Calculated properties

* γ-Na2BeF4 (Pnma): r2SCAN+rVV10 cell volume per atom 12 Å³/atom; vs expt.: volume = 12.49 Å³/atom (diffraction)
* CuGeAsSe (R3m, no. 160): r²SCAN cell volume per atom 22 Å³/atom
* Cu2MnAl Heusler alloy (Fm-3m): r²SCAN cell volume per atom 13 Å³/atom; vs expt.: volume = 13.17 Å³/atom (diffraction)
* TaAs (I4_1md, no. 109): r²SCAN cell volume per atom 17 Å³/atom
* Pt3Se4 (R-3m, no. 166): rev-vdW-DF2 cell volume per atom 20 Å³/atom
* K2PtTe2 (Immm, no. 71): HSE06+D3 cell volume per atom 30 Å³/atom
* Fe5Si3 (R-3m, no. 166): r²SCAN cell volume per atom 10 Å³/atom; vs expt.: Fe5Si3 (P63/mcm): volume = 11.58 Å³/atom (diffraction)
* pyrochlore Gd2Sn2O7: r²SCAN cell volume per atom 13 Å³/atom